Computed values

| Formula | Space group | Case | Functional | Remark | Result | experimental value |
|---|---|---|---|---|---|---|
| HfZrSi4C6 | Cm | +2% biaxial strain in the (001) plane, other dimensions held | DFT-PBEsol | - | m_e* 0.32 m0 | - |
| PbHg₃Te₄ (lead mercury telluride) | P4̄3m | - | DFT-PBEsol | - | enthalpy of formation -0.11 eV per atom | - |
| BaMg₂AgSi (barium magnesium silver silicide) | I4mm | +3% equibiaxial strain in (001) | DFT-PBEsol | - | atomic volume 25.1 A^3/atom | - |
| VPt₂Te₆ (vanadium platinum telluride) | P3̄m1 | - | r2SCAN+D3(BJ) | - | crystal density 8.817 g/cm^3; mean nearest-neighbor separation 2.706 Å; unit-cell edge length a 3.989 Å; cell parameter along the c axis 16.49 Å; mean distance between the tellurium site and the 3 closest atoms 2.708 Å | - |
| ZnSeO₄ | I4₁/a | [100] axis strained uniaxially by -0.75% | r2SCAN+D3(BJ) | - | atomic volume 11.5 A^3/atom | - |
| HfZrVN₂ (hafnium zirconium vanadium nitride) | Cm | - | SOGGA | - | average DOS within approximately ±0.2 eV of the Fermi level 0.395 states/eV per atom | - |
| ZrTiV₃Fe intermetallic | R3m | - | HSE03 | - | average DOS within approximately ±0.2 eV of the Fermi level 0.731 states/eV per atom | - |
| Mo5Cr | C2/m | - | DFT (r2SCAN) | - | unit-cell edge length a 9.822 Å; lattice constant b 3.111 Å; cell parameter along the c axis 6.214 Å; crystal density 9.800 g/cm^3; mean nearest-neighbor separation 2.668 Å; β (conventional cell) 108.4 deg | - |
| Ba₂HgMoO₆ (barium mercury molybdenum oxide) | Fm3̄m | - | vdW-DF3-opt1 | - | m_e* 2.90 m0 | - |
| Ir2PtAl3 | Cmmm | - | r2SCAN+rVV10 | - | atomic volume 13.7 A^3/atom | - |
| La₃CuZrS₇ (lanthanum copper zirconium sulfide) | P6₃ | -1.2% equibiaxial strain in (101̄0) | DFT-PBEsol | doubtful | m_e* 0.83 m0 | - |
| PtPd₂Au intermetallic | P4/mmm | - | PET-OMat-S (machine-learned potential) | - | C44 56.39 GPa; Poisson's ratio from the Hill-averaged bulk and shear moduli 0.395; longitudinal acoustic velocity (polycrystalline average) 3.778 km/s; transverse wave speed c_T in a polycrystalline solid 1.571 km/s; Debye characteristic temperature from elastic data 210.2 K | - |
| Ta2Ru5Co | P4/mmm | - | BEEF-vdW | doubtful: it includes the strain energy of another functional's geometry | enthalpy of formation -0.18 eV per atom | - |
| C₄H₅IN₂O | P1̄ | external pressure of 2 GPa | r2SCAN+D3(BJ) | - | atomic volume 10.5 A^3/atom | C4H5IN2O (P-1) at ambient pressure: volume = 12.42 Å³/atom (296 K, diffraction) |
| FrCsAu₆Se₄ (francium cesium gold selenide) | C2/m | +0.8% equibiaxial strain in (010) | hybrid DFT (HSE06) | - | computed minimum direct band gap 2.980 eV; strain energy E_s 0.063 meV atom⁻¹; average in-plane stress (σ_xx + σ_yy)/2 (tensile > 0) 0.105 GPa | - |
| CsCl-type InLa | Pm-3m | - | PET-MAD-S 1.6 (machine-learned potential) | - | atomic volume 30.5 A^3/atom | - |